First-principles data

WS2 (P6_3/mmc, no. 194) (ε_biax = -1.2% in the (0001) plane) was studied in GFN1-xTB (tight binding), where its atomic volume equals 16.7 A^3/atom. Measurements on unstrained WS2 (P63/mmc) find a volume of 17.68 Å³/atom (diffraction).
Within PET-MAD-S 1.6 (machine-learned potential), Nb4P2O (P-6m2) is found to have an atomic volume of 15.7 A^3/atom.
diamond (C) (ε_biax = -1% in the (001) plane) was studied in PBE+D3(BJ), where its atomic volume equals 5.5 A^3/atom. Experimentally, unstrained C (Fd-3m) has a volume of 5.67 Å³/atom (323 K, diffraction).
Within PBEsol, Ba2CuTeO6 (I4/mmm, no. 139) (ε_biax = +1% in the (110) plane) is found to have an atomic volume of 13.4 A^3/atom. Measurements on unstrained Ba2CuTeO6 (I4/m) find a volume of 13.50 Å³/atom (diffraction).
Within PBEsol, YbNiSb (F-43m, no. 216) (ε_biax = +2.4% in the (001) plane) is found to have an atomic volume of 21.3 A^3/atom. Experiment gives unstrained YbNiSb (F-43m) a volume of 20.23 Å³/atom (diffraction).
NbW (Cmmm, no. 65) (pressure: 12 GPa) was studied in PBE, where its atomic volume equals 16.2 A^3/atom.
CsRbTeI6 (F-43m, no. 216) ([001] axis strained uniaxially by +3%) was studied in LDA, where its atomic volume equals 41.6 A^3/atom.
Within MACE-MPA-0+D3(BJ) (machine-learned potential), GeSi2O6 (C222, no. 21) (ε_biax = +3% in the (001) plane) is found to have an atomic volume of 14.9 A^3/atom.
SiO2 (Ima2, no. 46) (ε_biax = +1% in the (001) plane) was studied in PBEsol, where its atomic volume equals 18.5 A^3/atom. As measured, unstrained SiO2 (P3121) has a volume of 12.62 Å³/atom (diffraction).
In3Cu5O4 (Cm, no. 8) (pressure: 1.5 GPa) was studied in r2SCAN, where its atomic volume equals 15.5 A^3/atom.
Within Stillinger-Weber (force field), ZnCdSSe (Pm, no. 6) ([010] axis strained uniaxially by -2%) is found to have an atomic volume of 23.5 A^3/atom.
TiZrN2 (P-6m2) was studied in PW91, where its atomic volume equals 11.0 A^3/atom.